Task: estimate the r2SCAN result for neutral Al on the P site (site 5 of 6) in Al5GaP6 (P3m1) (36-atom cell).
Answer: theoretical largest gap near EF 0.893 eV and theoretical energy separation between the highest filled and lowest empty states 0.000 eV

Q: What does HSE06 give for a neutral Br vacancy in CsKBrI (Pmm2) (under +1% of biaxial strain in the (100) plane (on the ordered crystal's own axes), 32-atom cell)?
A: The theoretical largest gap near EF is 4.254 eV and the largest atomic spin magnetic moment is 0.013 μ_B.

Q: What does PBE give for a neutral vacancy on the Cd sublattice (next to 1 Se and 3 Te) in Cd3SeTe2 (P3m1) (24-atom cell)?
A: The theoretical largest gap near EF is 0.397 eV and the theoretical energy separation between the highest filled and lowest empty states is 0.000 eV.

As measured, BiSb3Te6 (alloy, R-3m) has a band gap of 0.17 eV (FTIR absorption edge).
Task: estimate the PBE+D3 result for BiSb3Te6 (P1).
Answer: theoretical largest gap near EF 0.209 eV and theoretical energy separation between the highest filled and lowest empty states 0.209 eV

When undoped Se (hexagonal selenium, P3121) is measured, the band gap is 1.8 eV (quoted experimental value).
Q: What does r2SCAN+D3(BJ) give for the neutral vacancy in trigonal selenium (27-atom cell)?
A: The theoretical largest gap near EF is 0.318 eV and the theoretical energy separation between the highest filled and lowest empty states is 0.000 eV.

Task: estimate the PBE result for a Sn-on-Al substitution (site 1 of 4) in Al4SSeTe2 (Pm) (under +0.5% of biaxial strain in the (100) plane (on the ordered crystal's own axes), 25% Sn).
Answer: theoretical largest gap near EF 0.263 eV and theoretical energy separation between the highest filled and lowest empty states 0.000 eV

In experiments on Ga0.75Al0.25As (alloy, F-43m), the band gap is 1.81 eV (film, 300 K, direct, reflectivity).
Q: What does r2SCAN give for Ga3AlAs4 (Amm2)?
A: The theoretical largest gap near EF is 0.885 eV and the theoretical energy separation between the highest filled and lowest empty states is 0.885 eV.

In experiments on undoped CsI (Pm-3m), the band gap is 6.4 eV (host lattice of activated phosphor).
Q: What does PBE give for a Br-on-I substitution in CsI (cesium iodide) (Fm-3m) (1 in 16)?
A: The theoretical largest gap near EF is 4.032 eV and the theoretical energy separation between the highest filled and lowest empty states is 4.032 eV.

Q: What does HSE06 give for an I-on-Se substitution in Al2MgS2Se2 (R-3m) (under -2.4% of biaxial strain in the (0001) plane (on the ordered crystal's own axes), 12.5% I)?
A: The theoretical largest gap near EF is 0.774 eV and the theoretical energy separation between the highest filled and lowest empty states is 0.000 eV.

Task: estimate the PBEsol result for Y substituting for Zr in HfZrO4 (I41/a) (1 in 4).
Answer: theoretical largest gap near EF 4.215 eV and theoretical energy separation between the highest filled and lowest empty states 0.000 eV

Task: estimate the PBE result for a Si-on-Sb substitution (next to 1 Al and 3 Ga) in Al2AsGaSb2 (P3m1) (1 in 8).
Answer: theoretical largest gap near EF 0.201 eV and theoretical energy separation between the highest filled and lowest empty states 0.000 eV

Task: estimate the PBEsol result for a neutral Al vacancy (site 1 of 2) in InGaAl2O6 (R3) (40-atom cell).
Answer: theoretical largest gap near EF 2.790 eV and theoretical energy separation between the highest filled and lowest empty states 0.000 eV